Within r²SCAN, filled beta-Mn-type Mo3Pd2N is found to have a density of 10.76 g cm⁻³, a formation energy ΔEcp relative to the most competing phases of -17 meV/atom, an atomisation energy per atom of 5.22 eV/atom and an electronic density of states at the Fermi level N(EF) of 0.27 per eV per atom.
C15 YFe2 (Fd-3m) was studied in r²SCAN, where its maximum local moment m_max equals 2.58 Bohr magnetons, its magnetization equals 0.87 T, its absolute spin polarisation at the Fermi level equals 75 % and its magnetic energy difference ΔE = E_other − EFM (lowest-energy other order) equals 81.2 meV per magnetic atom. In the lab, it shows an ordered moment of 1.77 μB (cubic, for Fe, from net magnetization and neutron Y moment) and a saturation moment per atom of 1 μB (10 K, saturation magnetisation).
Within r2SCAN+rVV10, Ba5Sb2O2 (Cc) is found to have a bulk modulus of 37 GPa.
Within r2SCAN+rVV10, for the best-conducting or the mean polarisation, Ti2Sn3 (Cmce) (remark: above a zero of ε1 at 0.45 eV that is too damped to count) is found to have a first plasmon energy Ep (best-conducting or mean polarisation) of 15.88 eV.
Within HSE, La4AuTe3 (Pm-3m) is found to have a calculated electronic band gap of 0.0 eV.
Within r2SCAN+U, Bi2NiMnO6 (C2/c) (remark: without scattering by spins) is found to have a lattice thermal conductivity along the a axis at 300 K from the Boltzmann transport equation with r2SCAN+U of 2.63 W/mK, a r2SCAN+U phonon thermal conductivity in the b direction at 300 K from the Boltzmann transport equation of 2.47 W/mK, a lattice thermal conductivity along the c axis at 300 K (BTE, r2SCAN+U) of 2.50 W/mK, a r2SCAN+U Boltzmann-transport lattice thermal conductivity κl along the highest-κ direction at 300 K of 2.64 W/mK and an average κL at 300 K without isotope scattering (r2SCAN+U, phonon BTE) of 2.52 W/mK.
Gd2Ni2Cl (P-6m2) was studied in r2SCAN+rVV10, where its density equals 7.38 g cm⁻³, its formation energy ΔEcp relative to the most competing phases equals 22 meV/atom, its atomisation energy per atom equals 4.88 eV/atom and its electronic density of states at the Fermi level N(EF) equals 0.81 per eV per atom.
Within r²SCAN, W2Co3P (P6_3/mmc) is found to have a net magnetization of 0.0 μB/atom.
Within G0W0 from r2SCAN (with r2SCAN's spin-orbit coupling added), Hg2ReO5 (P-1) is found to have a calculated minimum direct band gap (G0W0+SOC) of 3.13 eV and a smallest vertical gap minus band gap by single-shot GW including spin-orbit effects of 0.21 eV.
Sc2In3Al (Cmmm) was studied in r²SCAN, where its volume per atom equals 21 Å³ per atom.
ZnZrNb2O8 (C2/c) (temperature: 300, grain: 20) was studied in HSE, where its HSE06 BTE lattice thermal conductivity κL in the best-conducting direction at 300 K equals 4.31 W/mK, its directionally averaged lattice thermal conductivity κL of the isotopically pure crystal at 300 K from the HSE06 phonon BTE equals 3.12 W/mK, its 4-phonon scattering normalised by total scattering for heat-transporting modes at 300 K (phonon Boltzmann equation, HSE06 hybrid DFT) equals 9.0 %, its cutoff MFP giving half of the total lattice thermal conductivity at 300 K by the BTE with the HSE06 hybrid functional equals 10.2 nm, its a-axis lattice thermal conductivity at 300 K (BTE, HSE06) equals 3.15 W/mK and its κph,b (300 K, HSE06 BTE) equals 1.86 W/mK.
Within HSE, CaY2O4 (Pnma) is found to have a volume per atom of 14 Å³ per atom.
Within r²SCAN, K2PbIn2O6 (Cmcm) is found to have an ε_elec from r2SCAN of 3.59.
Within r²SCAN, the (110) surface of antiperovskite Sc3AlC (Pm-3m) is found to have a work function Φ of 2.5 eV.
Within the Boltzmann equation for a metal (on r2SCAN's electron-phonon coupling, with PBEsol's spin-orbit correction), TaGeSi (P3_212) is found to have a r2SCAN electron mean free path at 300 K, including any spin-orbit correction of 5.5 nm, a resistivity due to phonon scattering at 300 K, calculated with the r2SCAN functional and any correction for spin-orbit interaction of 46.29 μΩ cm, an electrical resistivity of a square nanowire 8 nm wide at 300 K (r2SCAN, with any SOC correction) of 49.8 μΩ cm, a Drude relaxation time at 300 K (r2SCAN, with any spin-orbit correction) of 8.1 fs, an electrical resistivity anisotropy ratio (max/min) of 1.42 and an electron-phonon resistivity at 300 K along the direction of highest conductivity of 37.22 μΩ cm.
Within HSE06 with independent particles, at long wavelengths, SrLaFeO4 (I4mm) is found to have a zero-frequency IPA birefringence from the HSE06 band structure of 0.001 and a HSE06 independent-particle refractive index in the long-wavelength limit of 2.05.
Within r2SCAN+rVV10, mu-Nb6Co7 is found to have a maximum local moment m_max of 1.89 Bohr magnetons, a magnetization of 0.00 T, an absolute spin polarisation at the Fermi level of 0.00 % and a magnetic energy difference ΔE = E_other − EFM (lowest-energy other order) of -5 meV per magnetic atom.
Within HSE06+D3, Al2SbSe4 (P4/nnc) is found to have a net magnetization of 0.0 μB/atom.
The (001) surface of Zr8O3N2 (C2/m) was studied in r²SCAN, where its work function Φ equals 3.8 eV.
Within r²SCAN, the (100) face of Zn2TiO4 (C2/m) is found to have a valence band maximum below the vacuum level of 6.2 eV.
Within r²SCAN, the (105) face of Sc3PS2 (Immm) is found to have a work function Φ of 2.9 eV.
Within r²SCAN, CaRuO3 (Pnma) is found to have a maximum local moment m_max of 1.13 Bohr magnetons, a magnetization of 0.41 T, an absolute spin polarisation at the Fermi level of 100 % and a magnetic energy difference ΔE = E_other − EFM (lowest-energy other order) of 35 meV per magnetic atom.
chalcopyrite CuAlTe2 (temperature: 300) was studied in Boltzmann equation in the hybrid HSE06, where its average κL at 300 K (HSE06, BTE) equals 8.38 W/mK, its LTC in the most thermally resistive direction at 300 K from the phonon Boltzmann equation at the HSE06 level equals 8.33 W/mK, its anisotropy factor κ_lat(max)/κ_lat(min) at T = 300 K from the BTE with the HSE06 hybrid functional equals 1.02, its avg. phonon linewidth/frequency (300 K, BTE, HSE06) equals 1.09 % and its ratio of coherences' conductivity κC to total lattice thermal conductivity at 300 K (Boltzmann equation, HSE06) equals 1.25 %. Experimentally, it has a thermal conductivity of 0.032 W/(cm K) (chalcopyrite).
Within r²SCAN, LaSbO4 (P21/c) (no spin) is found to have a density of 4.66 g cm⁻³ and an atomisation energy per atom of 5.38 eV/atom.